Calculated properties

tetragonal Al3Rh4Mg (P4/mmm, no. 123) | r2SCAN | formation energy -1.06 eV/atom
tetragonal CdLi2SiTe4 (P-42m, no. 111) | HSE06 | formation energy -0.61 eV/atom
K3SbS4 (Fmm2) | r2SCAN+rVV10 | formation energy -1.07 eV/atom
cubic Ti2CN (Fd-3m, no. 227) | r2SCAN | formation energy -1.50 eV/atom
monoclinic IrRh4Sc (C2/m, no. 12) | PBEsol | formation energy -0.41 eV/atom
tetragonal BeLiSi (P4/nmm, no. 129) | r2SCAN | formation energy -0.01 eV/atom
tetragonal Pb2BaS3 (I4/mmm, no. 139) | r2SCAN+rVV10 | formation energy -1.24 eV/atom
tetragonal Ir4RbSi3 (P4/mmm, no. 123) | r2SCAN | formation energy -0.50 eV/atom
HgIn2Se2 (P-6m2) | r2SCAN | formation energy -0.51 eV/atom
orthorhombic NiCo2Ta2Ge (Cmcm, no. 63) | PBEsol | formation energy -0.40 eV/atom
rhombohedral SnInPb2Te4 (R-3m, no. 166) | PBE | formation energy -0.33 eV/atom
cubic BaSi2 | r2SCAN | formation energy -0.43 eV/atom; vs measured: BaSi2 (Pnma): formation enthalpy = -140 kJ/mol (powder, Knudsen effusion vapour pressures)
tetragonal TlYb2Ge2 (P4/mbm, no. 127) | r2SCAN | formation energy -0.62 eV/atom
rhombohedral AlInPt (R-3m, no. 166) | PBEsol | formation energy -0.65 eV/atom
B2 RuSc (Pm-3m, no. 221) | r2SCAN | formation energy -0.57 eV/atom; vs measured: formation enthalpy = -89 kJ/mol (give or take 0.023, by direct synthesis calorimetry)
tetragonal HgCa3Ge (P4/nmm, no. 129) | r2SCAN | formation energy -0.61 eV/atom
trigonal Re2B (P-3m1, no. 164) | r2SCANh | formation energy 0.07 eV/atom
Sr2ScVO6 (R32) | r2SCAN | formation energy -3.22 eV/atom
monoclinic Mo3Te2O15 (Cc, no. 9) | r2SCAN | formation energy -1.59 eV/atom
NiAs-type ZrTe (P6_3/mmc, no. 194) | r2SCAN | formation energy -0.96 eV/atom
cubic CaLiN (F-43m, no. 216) | r2SCAN+rVV10 | formation energy -0.77 eV/atom; vs measured: CaLiN (Pnma): formation enthalpy = -217 kJ/mol (powder, high-temperature oxide melt drop solution calorimetry)
Cu2ZnSnS4 (I-4) | r2SCAN | formation energy -0.57 eV/atom; vs measured: formation enthalpy = -467.6 kJ/mol
orthorhombic Cu3Ca2NaSb3 (Pmmn, no. 59) | r2SCAN | formation energy -0.59 eV/atom
YRh6Si4 (P-6m2) | r2SCAN | formation energy -1.05 eV/atom
monoclinic ordered Ag2Br2.5Cl0.5 (Cm, no. 8) | r2SCAN+rVV10 | formation energy -0.36 eV/atom
tetragonal Co2TbB2 (I4/mmm, no. 139) | r2SCAN | formation energy -0.53 eV/atom
tetragonal AlW2Nb (P4_2/mmc, no. 131) | PBEsol | formation energy -0.14 eV/atom
trigonal Bi2Pt2ScBa (P3m1, no. 156) | r2SCAN+rVV10 | formation energy -0.92 eV/atom
AgTi2(PO4)3 (R-3c) | r2SCAN+rVV10 | formation energy -2.61 eV/atom
Ra3Ba2Ge3 (I4cm) | r2SCAN | formation energy -0.54 eV/atom
PdSbPo (Pca21) | r2SCAN+rVV10 | formation energy -0.30 eV/atom
tetragonal LiKSe (P4/nmm, no. 129) | r2SCAN+rVV10 | formation energy -1.42 eV/atom